Computed values

| Crystal | Symmetry | Case | Method | Result | experiment |
|---|---|---|---|---|---|
| Al6P5N | No. 157 | -1.2% isotropic strain within the (0001) plane | LAK | energy relative to the unstrained cell 4.199 meV/atom; mean in-plane stress, positive in tension -3.019 GPa | - |
| CuSn | No. 166 | - | DFT-LDA | density of states within about 0.2 eV of the Fermi level 0.354 states/eV per atom | - |
| cubic perovskite TiBaO3 | - | +0.8% isotropic strain within the (001) plane | MACE-MPA-0 (machine-learned potential) | volume 13 Å³/atom | unstrained TiBaO3 (Pm-3m): volume 12.89 Å³/atom (diffraction) |
| SnSClI | No. 8 | at the lattice parameters of SnSeClI | PBE+D3(BJ) | mean distance to the nearest neighbour 2.598 Å; mean distance from the S site to its first shell of neighbours 2.591 Å | - |